{"compound": "ordered Cd0.375Zn0.625Te", "space_group": "Pmm2", "system": "chlorine on the tellurium site (site 5 of 6), 1 in 16", "method": "r²SCAN", "a [angstrom]": 4.442, "b-axis lattice constant [angstrom]": 8.896, "length of lattice vector c [angstrom]": 12.53, "average bond length at the dopant site (4 nearest neighbors) [angstrom]": 2.725, "ΔV_atom/V_atom [%]": -0.188}
{"compound": "Nb2CP MAX phase", "system": "arsenic on the phosphorus site, 12.5% As", "method": "r²SCAN", "a [angstrom]": 3.312, "length of lattice vector c [angstrom]": 11.56, "average bond length at the dopant site (6 nearest neighbors) [angstrom]": 2.627, "ΔV_atom/V_atom [%]": 0.645}
{"compound": "Cu7Sn", "space_group": "Fm-3m", "method": "r²SCAN", "a [angstrom]": 7.420}
{"compound": "CuAu-type NiPt", "system": "chromium on the platinum site, 1 in 16", "method": "GGA-PBEsol", "remark": "doubtful", "a [angstrom]": 2.672, "length of lattice vector c [angstrom]": 3.560, "average bond length at the dopant site (12 nearest neighbors) [angstrom]": 2.575, "ΔV_atom/V_atom [%]": -1.009}
{"compound": "manganese phosphorus trisulfide (MnPS3)", "space_group": "C2/m", "system": "cobalt on the manganese site, 1 in 6", "method": "r2SCAN+rVV10", "a [angstrom]": 5.999, "b-axis lattice constant [angstrom]": 10.40, "length of lattice vector c [angstrom]": 6.744, "average bond length at the dopant site (6 nearest neighbors) [angstrom]": 2.514, "ΔV_atom/V_atom [%]": -1.229}
{"compound": "CeRu2P2", "space_group": "I4/mmm", "measured": "a = 4.042, c = 10.134 Å", "method": "r²SCAN", "a [angstrom]": 4.054, "length of lattice vector c [angstrom]": 9.749, "calculated density [g cm⁻³]": 8.378, "average nearest-neighbor distance ⟨dNN⟩ [angstrom]": 2.507, "shortest interatomic contact [angstrom]": 2.353}
{"compound": "SrAu8Ag3", "space_group": "Cm", "method": "r²SCAN", "a [angstrom]": 9.535, "b-axis lattice constant [angstrom]": 5.498, "length of lattice vector c [angstrom]": 9.651, "lattice parameter β (conventional cell) [°]": 109.3}
{"compound": "Mn2SCl2", "space_group": "C2/m", "method": "r2SCAN+rVV10", "a [angstrom]": 6.307, "b-axis lattice constant [angstrom]": 3.652, "length of lattice vector c [angstrom]": 8.794}
{"compound": "Ge8SSe6Te", "space_group": "P1", "method": "GGA-PBEsol", "a [angstrom]": 3.933, "b-axis lattice constant [angstrom]": 7.018, "length of lattice vector c [angstrom]": 13.58}
{"compound": "LiAgAl2Se4", "space_group": "I-42m", "system": "mercury on the silver site, 1 in 5", "method": "r²SCAN", "a [angstrom]": 5.545, "length of lattice vector c [angstrom]": 12.53, "average bond length at the dopant site (4 nearest neighbors) [angstrom]": 2.818, "ΔV_atom/V_atom [%]": 1.560}
{"compound": "full-Heusler VFe2Ga", "measured": "a = 5.776 Å (L2_1)", "method": "r²SCAN", "a [angstrom]": 5.663}
{"compound": "TaMn2Ga", "space_group": "P4/mmm", "system": "titanium on the tantalum site, 1 in 8", "method": "r²SCAN", "remark": "doubtful", "a [angstrom]": 4.054, "length of lattice vector c [angstrom]": 3.343, "average bond length at the dopant site (14 nearest neighbors) [angstrom]": 2.793, "ΔV_atom/V_atom [%]": 0.106}
{"compound": "Ti2VPd8", "space_group": "C2/m", "method": "GGA-PBEsol", "a [angstrom]": 13.80, "b-axis lattice constant [angstrom]": 3.896, "length of lattice vector c [angstrom]": 6.252, "calculated density [g cm⁻³]": 10.38, "average nearest-neighbor distance ⟨dNN⟩ [angstrom]": 2.635, "lattice parameter β (conventional cell) [°]": 108.4}
{"compound": "BaLa2RuO6", "space_group": "R-3", "method": "r²SCAN", "a [angstrom]": 6.292, "length of lattice vector c [angstrom]": 13.93}
{"compound": "Ti2MnFePt2Ga2", "space_group": "P-4m2", "system": "iridium on the platinum site (site 2 of 2), 1 in 8", "method": "r²SCAN", "a [angstrom]": 4.293, "length of lattice vector c [angstrom]": 6.273, "average bond length at the dopant site (8 nearest neighbors) [angstrom]": 2.600, "ΔV_atom/V_atom [%]": -0.350}
{"compound": "P-Ti3AlC", "system": "bromine on the carbon site, 14.3% Br", "method": "r²SCAN", "a [angstrom]": 4.230, "average bond length at the dopant site (6 nearest neighbors) [angstrom]": 2.344, "ΔV_atom/V_atom [%]": 4.616}
{"compound": "Hg3Zn2Te5", "space_group": "Cm", "system": "Se substituting for Te (site 4 of 5), 1 in 15", "method": "r²SCAN", "a [angstrom]": 7.781, "b-axis lattice constant [angstrom]": 4.493, "length of lattice vector c [angstrom]": 18.61, "average bond length at the dopant site (4 nearest neighbors) [angstrom]": 2.601, "ΔV_atom/V_atom [%]": -1.256}
{"compound": "Ge5Si2C9", "space_group": "Pm", "method": "GGA-PBEsol", "a [angstrom]": 6.003, "b-axis lattice constant [angstrom]": 2.773, "length of lattice vector c [angstrom]": 11.11}
{"compound": "Nb2WCrC2", "space_group": "P4mm", "method": "r²SCAN", "a [angstrom]": 3.158, "length of lattice vector c [angstrom]": 7.392}
{"compound": "CaScAu4", "space_group": "P4/mmm", "method": "r²SCAN", "a [angstrom]": 3.625, "length of lattice vector c [angstrom]": 8.987}
{"compound": "Sc3NiCu2", "space_group": "Cmmm", "method": "r²SCAN", "a [angstrom]": 4.535, "b-axis lattice constant [angstrom]": 13.56, "length of lattice vector c [angstrom]": 3.216, "calculated density [g cm⁻³]": 5.383, "average nearest-neighbor distance ⟨dNN⟩ [angstrom]": 2.750, "shortest interatomic contact [angstrom]": 2.730}
{"compound": "c-zirconium(IV) nitride", "space_group": "I-43d", "system": "iron on the zirconium site, 1 in 12", "method": "r²SCAN", "a [angstrom]": 6.777, "average bond length at the dopant site (8 nearest neighbors) [angstrom]": 2.324, "ΔV_atom/V_atom [%]": -0.006}
{"compound": "TiCoNiZn", "space_group": "I-4m2", "method": "r²SCAN", "a [angstrom]": 3.881, "length of lattice vector c [angstrom]": 6.400, "calculated density [g cm⁻³]": 7.955, "average nearest-neighbor distance ⟨dNN⟩ [angstrom]": 2.515, "shortest interatomic contact [angstrom]": 2.515}
{"compound": "Ba2TeH2", "space_group": "I4/mmm", "method": "HSE", "a [angstrom]": 4.387, "length of lattice vector c [angstrom]": 13.94, "calculated density [g cm⁻³]": 5.002, "average nearest-neighbor distance ⟨dNN⟩ [angstrom]": 2.866, "shortest interatomic contact [angstrom]": 2.663}